Simulation summary

* CuNb3O8 in C2/c, No. 15: r2SCAN+D3(BJ) volume 11 Å³/atom; vs measured: CuNb3O8 (P21/c): volume 11.67 Å³/atom (diffraction)
* paramontroseite vanadium dioxide, -1% (001) biaxial strain: MACE-MPA-0 (machine-learned potential) volume 11 Å³/atom; vs measured: unstrained VO2 (Pnma): volume 11.21 Å³/atom (diffraction)